Calculated properties

crystal	space group	case	theory	remark	result	experiment
AgGaSe<sub>2</sub> (AGSe)	P-4m2	uniaxial [110] strain of +2.4%	evGW0@r2SCAN	-	calculated smallest direct gap 0.816 eV	unstrained AgGaSe2 (I-42d): band gap = 1.8 eV
GePtTi	P6<sub>3</sub>mc	-	LDA	-	formation energy -0.8 eV per atom	-
Ag<sub>4</sub>Au<sub>3</sub>	Immm	-	SOGGA	-	density of states within about 0.2 eV of the Fermi level 0.238 states/eV per atom	-
AlAs<sub>2</sub>Ga<sub>3</sub>P<sub>2</sub>	Fmm2	-	HSE06	-	calculated band gap 1.9 eV	-
CaAg2Se2	I4/mmm	-	PBEsol	-	median energy of the optical transitions 3.116 eV	-
PtPdAgIn	Pmmm	-	r2SCAN	-	density of states within about 0.2 eV of the Fermi level 0.214 states/eV per atom; mean Fermi velocity 6.400 10⁵ m/s; Drude plasma energy (mean over directions) 4.641 eV; resistivity times mean free path, ρλ (mean over directions) 19.76 10⁻¹⁶ Ω m²	-
PtAlSi	F-43m	on the lattice of PtGaSi	PBEsol	-	electron-phonon coupling constant λ 0.520; electrons' mean free path at 300 K 9.578 nm	-
CNbS<sub>2</sub>Ta	C2/m	-	HSE06+D3(BJ)	-	formation energy -1.1 eV per atom	-
B5N4Sb	I-4	-	PET-OMAD-S (machine-learned potential)	-	formation energy -0.2 eV per atom	-
CaI<sub>6</sub>RhTl	P312	-	HSE06	-	calculated smallest direct gap 2.426 eV	-
I<sub>4</sub>In<sub>2</sub>Sr	C2/m	biaxial ε<sub>∥</sub> = -0.8%, (010) plane	mTASK	-	calculated smallest direct gap 3.699 eV	-
NPdV<sub>2</sub>	R-3m	-	r2SCAN	-	volume 12 Å³ per atom	-
hexagonal barium bromide	-	-	optB88-vdW	-	formation energy -2.7 eV per atom	BaBr2 (Pnma): formation enthalpy = -757.3 kJ/mol, or -2.616 eV/atom (298 K)
InGaY2N4	R3m	-	PBEsol	-	formation energy -0.8 eV per atom	-
TiHfSi2	Pmc21	-	vdW-DF3-opt1	-	density of states within about 0.2 eV of the Fermi level 0.282 states/eV per atom	-
ordered Sr<sub>0.5</sub>Ca<sub>0.5</sub>O<sub>2</sub>	C2	biaxial ε<sub>∥</sub> = +1.5%, (001) plane	WC	-	calculated smallest direct gap 3.324 eV	-
Na2PtSe2	Cmc21	+1.2% uniaxial strain along [010]	r2SCAN	-	volume 23 Å³ per atom	-
LaPt<sub>2</sub>Y	Amm2	-	LDA	-	formation energy -1.1 eV per atom	-
BaCdO<sub>6</sub>Se<sub>2</sub>	R-3	-	r2SCAN	-	volume 16 Å³ per atom	BaCdO6Se2 (Pnma): volume = 16.10 Å³/atom (273 K, diffraction)
AgAlY	P-62m	-	LAK	-	formation energy -0.3 eV per atom	-
BaLiSScSe<sub>2</sub>	Cmcm	-	r2SCAN	-	static dielectric constant 17	-
MoNiRu<sub>2</sub>	P-6m2	-	SevenNet-l3i5 (machine-learned potential)	-	shear modulus (Hill average) 50.23 GPa; Young's modulus (Hill average) 141.0 GPa; elastic constant C11 324.2 GPa; elastic constant C12 233.7 GPa; elastic constant C13 162.4 GPa; elastic constant C33 437.1 GPa	-
InTa<sub>3</sub>	P4/mmm	-	SCAN+rVV10	-	volume 18 Å³ per atom	-
K<sub>2</sub>PdSe<sub>2</sub>	Cmc2<sub>1</sub>	using the K<sub>2</sub>PdS<sub>2</sub> cell parameters	r2SCAN	-	lowest optical phonon at the zone centre (negative if imaginary) 20.64 cm⁻¹; mean electronic relative permittivity 5.805; long-wavelength refractive index (mean over directions) 2.409	-
Li<sub>2</sub>NaSSe<sub>8</sub>	Imm2	-	PBEsol	-	formation energy -0.4 eV per atom	-
CrZr<sub>4</sub>	R-3m	-	HSE06	-	formation energy 0.3 eV per atom	-
AsGa<sub>3</sub>N<sub>2</sub>	P3m1	biaxial ε<sub>∥</sub> = -2%, (10-10) plane	PET-MAD-S 1.6 (machine-learned potential)	-	lowest optical phonon at the zone centre (negative if imaginary) 35.99 cm⁻¹	-
TiNbRu2	P4/mmm	+1.2% shear strain between [100] and [001]	HSE12	without LO-TO splitting	highest zone-center phonon 275 cm⁻¹	-
MgSeO4	I-4	-	RPA@r2SCAN	-	formation energy -1.6 eV per atom	MgSeO4 (phase not stated): formation enthalpy = -968.51 kJ/mol (298 K)
Ni<sub>2</sub>PSiY	I4mm	-	MACE-MPA-0 (machine-learned potential)	-	shear modulus (Hill average) 72.02 GPa; Young's modulus (Hill average) 182.3 GPa; elastic constant C11 234.0 GPa; elastic constant C12 55.10 GPa; elastic constant C13 94.89 GPa; elastic constant C33 211.2 GPa	-
KNaSn2Br6	R3	-	PET-OMat-S (machine-learned potential)	-	shear modulus (Hill average) 3.22 GPa; Young's modulus (Hill average) 8.28 GPa; elastic constant C11 12.04 GPa; elastic constant C12 6.08 GPa; elastic constant C13 3.55 GPa; elastic constant C33 8.64 GPa	-
Al<sub>2</sub>Ga<sub>2</sub>NP<sub>3</sub>	R3m	-	PET-OMat-S (machine-learned potential)	-	elastic constant C44 42.92 GPa; Poisson's ratio (Hill average) 0.272; Vickers hardness (empirical estimate) 7.176 GPa; longitudinal speed of sound in a polycrystal 6.655 km/s; transverse speed of sound in a polycrystal 3.724 km/s; elastic Debye temperature 469.2 K	-